Computed values

triclinic BaFe$_2$P$_2$O$_8$ (P$\bar{1}$), +2.4% [010] uniaxial strain
functional: revTPSS
max. atomic spin moment m$_s$: 3.572 μ_B
experiment: unstrained BaFe2P2O8 (R-3): ordered moment 5 μB (for Fe, powder neutron diffraction)

CsCl-type TaW
functional: DFT-PBEsol
remark: doubtful: it includes the strain energy of another functional's geometry
energy difference ΔE with respect to the P2/m phase: -44.65 meV per atom

1T-NbTe$_2$ (P$\bar{3}$m1)
functional: PBE+D3(BJ)
remark: without LO-TO splitting
highest optical phonon frequency at Γ: 259 cm^-1
experiment: NbTe2 (monoclinic distorted 1T, C2/m): highest zone-centre phonon 254.1 cm⁻¹ (Raman spectroscopy)

tetragonal W$_2$CrAlN$_2$ (P4mm)
functional: DFT-PBE
average volume per atom: 11.5 A^3/atom

rhombohedral Nb$_4$WC$_5$ (R$\bar{3}$m)
functional: DFT-PBE
DOS near E$_F$ (about ±0.2 eV): 0.440 states/eV per atom

tetragonal GaSbP$_2$ (P$\bar{4}$m2), pressurized to 1.5 GPa
functional: PBEsol+D3
DOS(E$_F$): 0.469 states/eV per atom
Fermi velocity averaged over the Fermi surface: 5.725 10⁵ m/s

orthorhombic CrVO4 (Cmcm)
functional: DFT-r2SCAN
remark: not the ground state
average volume per atom: 11.5 A^3/atom
experiment: volume 11.38 Å³/atom (diffraction)

monoclinic In$_2$B$_3$Al$_3$N$_8$ (Pm)
functional: DFT-PBE
density ρ: 4.721 g/cm^3
mean NN distance: 1.707 Å
cell length a: 5.257 Å
cell length b: 3.053 Å
c lattice constant: 9.972 Å
angle between the a and c axes of the conventional cell: 90.01 °